Computed values

We ran DFT (PBEsol) on CrTaN2 in P3m1, trigonal (ferromagnetic (10-10) planes stacked antiferromagnetically) and found that its calculated VBM–CBM gap is 0.00 eV.
When ε-iron monosilicide in P213, cubic ((111) plane strained biaxially by -0.5%) is calculated with hybrid DFT (HSE06) (remark: doubtful: the step to a band edge, which was taken from another method's bands, may not hold here), the calculated VBM–CBM gap is 1.42 eV. When unstrained FeSi (cubic B20, P213) is measured, the band gap is 0.07 eV (single crystal, infrared reflectivity).
When ZnIn2Se4 (zinc indium selenide) in I-4, tetragonal ((001) plane strained biaxially by +0.75%) is calculated with hybrid DFT (HSE06), the calculated VBM–CBM gap is 1.96 eV. Experiment gives unstrained ZnIn2Se4 (defect chalcopyrite, I-4) a band gap of 1.82 eV (298 K).
We ran GLLB-SC on ordered Hf0.5Zr0.5O2 in Pc, monoclinic ((001) plane strained biaxially by -0.8%) and found that its calculated VBM–CBM gap is 7.13 eV.